First-principles data

At the r²SCAN level, Zr₅WZn₂ (I4/mmm) (-3% isotropic strain within the (110) plane) shows a volume per atom of 19.4 A^3/atom. At the PBEsol level, Mn₂PtPdNi₂ (P4/mmm) shows a volume per atom of 12.9 A^3/atom. According to r2SCAN+D3(BJ), CdClI (P-1) (Cm order with 58% unlike pairs) has a volume per atom of 31.6 A^3/atom. According to r²SCAN, NaBe₄P₃ (R3̄m) has a volume per atom of 14.4 A^3/atom. According to PBEsol, MnNi5Cu6 (Immm) (at 3 GPa) has a volume per atom of 10.8 A^3/atom. At the r²SCAN level, Nb₃Si₂ (P4/mbm) shows a volume per atom of 15.8 A^3/atom. According to PET-OMat-S (machine-learned potential), Mg₂ZrTaN₄ (Imma) (ordered Imma structure with 46% unlike-atom pairs) has a volume per atom of 11.0 A^3/atom. According to PBEsol, NbRu₅Ge₄ (P4/mmm) has a volume per atom of 13.8 A^3/atom. In the lab, CBrF3 (P21/c) shows a volume of 17.63 Å³/atom (2 K, diffraction). According to rev-vdW-DF2, CBrF3 (Cmc21) has a volume per atom of 17.2 A^3/atom. At the r²SCAN level, CoPd₄Ni₂Au (P4mm) shows a volume per atom of 13.8 A^3/atom. At the PBEsol level, W₆Mo₃Cr₃C₇N₅ (P1) shows a volume per atom of 9.6 A^3/atom. According to PET-OMat-S (machine-learned potential), Fe₃Pd₃Mn₂ (Pmmm) (-1.6% isotropic strain within the (001) plane) (remark: not the ground state) has a volume per atom of 13.8 A^3/atom. At the HSE06 level, Cd₃HgSSe₃ (Pm) shows a volume per atom of 28.3 A^3/atom. As measured, Sr2VO4 (I4/mmm) has a volume of 13.22 Å³/atom (diffraction). According to SevenNet-0 (machine-learned potential), layered perovskite Sr₂VO₄ has a volume per atom of 13.7 A^3/atom. Measurements on GeSe (Pnma) find a volume of 22.91 Å³/atom (diffraction). At the SCAN level, cubic germanium selenide shows a volume per atom of 22.1 A^3/atom. According to HSE06, Co₂Au₁₀InSn₃ (Cm) (magnetic moments reversed on every other (110) plane) has a volume per atom of 18.3 A^3/atom. At the r²SCAN level, ordered LuSe₀.₈S₀.₂ (I4/mmm) (-1% isotropic strain within the (001) plane) shows a volume per atom of 21.4 A^3/atom. According to TM, Sr₂BiI (P4/mmm) has a volume per atom of 38.4 A^3/atom. According to MS-PBEl, Hf3Pt2NiAl3 (P-62m) has a volume per atom of 16.7 A^3/atom. At the rev-vdW-DF2 level, hafnium triselenide (Cmcm) (-0.5% isotropic strain within the (010) plane) shows a volume per atom of 23.5 A^3/atom. At the r²SCAN level, Ca₃YNP₂ (Immm) (uniaxially strained by -0.75% along [001]) shows a volume per atom of 22.2 A^3/atom. According to rev-vdW-DF2, Mo₃VS₂Se₆ (P3m1) has a volume per atom of 19.5 A^3/atom. Experiment gives KNbO3 (P4mm) a volume of 12.98 Å³/atom (diffraction). At the r²SCAN level, cubic perovskite potassium niobate shows a volume per atom of 12.8 A^3/atom. At the optB86b-vdW level, ZnAl₄As₄Te (R3m) shows a volume per atom of 24.3 A^3/atom. According to PET-OMAD-S (machine-learned potential), HfScCu₂Si₂ (P2₁/m) (-1.2% isotropic strain within the (100) plane) has a volume per atom of 14.8 A^3/atom. According to PBEsol, Pd2HfGe2 (I4/mmm) has a volume per atom of 16.5 A^3/atom. According to SevenNet-0 (machine-learned potential), SrAuIn3 (I4mm) has a volume per atom of 27.7 A^3/atom. At the PBEsol level, PtCu₃ (P4/nmm) (-2.4% isotropic strain within the (001) plane) shows a volume per atom of 12.3 A^3/atom. According to LDA, CuSiAsS (R3m) has a volume per atom of 18.3 A^3/atom. At the PBEsol level, YTiAu₆ (Pmm2) shows a volume per atom of 17.8 A^3/atom. According to r²SCAN, Sc₄IrAg₂Zn (R3̄m) has a volume per atom of 18.7 A^3/atom. At the r²SCAN level, Ta2Nb2MoP5 (P-6m2) (-2.25% uniaxial strain along [11-20]) shows a volume per atom of 15.4 A^3/atom.